Crystal	Symmetry	System	experimental value	Functional	Remark	Mean electron mass [electron masses]
rhombohedral CuF6K	R-3	-	-	LDA	doubtful	4.38
monoclinic BrI2	C2	uniaxial strain ε = -1% along [100]	-	HSE06+D3	doubtful: it relaxed to a cell whose proportions differ from the given one's by over 8%	0.96
rhombohedral CdLa2MnO6	R3	ordered R3 structure with 57% unlike-atom pairs	-	GGA-PBEsol	-	2.88
monoclinic Bi3Cu3SeTe5	Cm	-	-	HSE	-	0.11
trigonal ordered In0.875Ga0.125Se0.5S0.5	P3m1	-	-	SCAN+rVV10	-	0.19
high-pressure clinoenstatite (magnesium metasilicate)	-	-	-	LDA	-	0.42
orthorhombic ordered W0.25Mo0.75S1.5Se0.5	Imm2	at a pressure of 0.5 GPa	-	r2SCAN+D3(BJ)	-	0.62
monoclinic ordered Ge0.5Sn0.5SSe	Cm	-	-	HSE06+D3(BJ)	doubtful	0.34
tetragonal H8Si	I-4m2	at a pressure of 1 GPa	-	vdW-DF	-	0.99
NaCu2VS4	P-42m	on the lattice of NaCu2VSe4	-	GGA-PBEsol	-	2.72
orthorhombic ordered In0.75Al0.25P0.5As0.5	Cmm2	-	-	GGA-PBEsol	-	0.06
cubic C3Y4	I-43d	-	-	r²SCAN	-	0.23
monoclinic ordered In0.5Ga0.5S0.25Se0.75	Pm	-	-	r2SCAN+D3(BJ)	-	0.17
rhombohedral ordered K0.5Li0.5NbS3	R3	-	-	AK13	doubtful	2.74
rhombohedral Al5As6In2P	R3m	-	-	GGA-PBEsol	doubtful	0.08
trigonal LaMnO6Sb	P312	at a pressure of 6 GPa	-	GGA-PBEsol	-	1.14
triclinic ordered Ba0.5Sr0.5Ga2O4	P1	-	-	LDA	-	0.35
trigonal LiNaS2Zn	P3m1	(0001) plane strained biaxially by -0.75%	-	r²SCAN	-	0.24
Al7N2P2As3	Cm	on the lattice of Ga7N2P2As3	-	r2SCAN+rVV10	doubtful	0.41
LiS	P63/mmc	+3% biaxial strain in the (0001) plane	-	HSE	-	0.65
triclinic C6H18N8O6S2	P-1	(001) plane strained biaxially by -2.4%	-	r2SCAN+D3(BJ)	-	2.21
tetragonal ZnWO4 (zinc tungstate)	I41/a	-	-	GGA-PBEsol	-	1.01
SrO	P63/mmc	-	SrO (Fm-3m): electron mass 0.77 m_e (polaron, Hall mobility)	r2SCAN+SOC	-	0.72
monoclinic GeO2 (germanium dioxide)	C2/m	-	-	r²SCAN	-	0.53
trigonal PbSeTe2Zn2	P3m1	-	-	GGA-PBEsol	-	0.40
pyrite-type platinum pernitride	-	(001) plane strained biaxially by -1.6%	-	HISS	-	0.61
Al2SnSi3O11	P1	-	-	rev-vdW-DF2	-	0.70
orthorhombic MoO8Ta2	Cmm2	at a pressure of 10 GPa	-	GLLB-SC	doubtful	0.71
triclinic C8H7ClO2Ru	P-1	(001) plane strained biaxially by +2%	-	r2SCAN+D3(BJ)	doubtful	3.14
Si	C2/m	+3.6% biaxial strain in the (010) plane	unstrained Si (Fd-3m): electron mass 0.26 mₑ (a conductivity mass)	LDA	-	0.26
trigonal GeS7Sb4	P-3m1	-	-	EV93	-	0.27
monoclinic ordered Sr2CaSn0.5Ge0.5Te4	C2/m	-	-	GGA-PBEsol	doubtful	0.39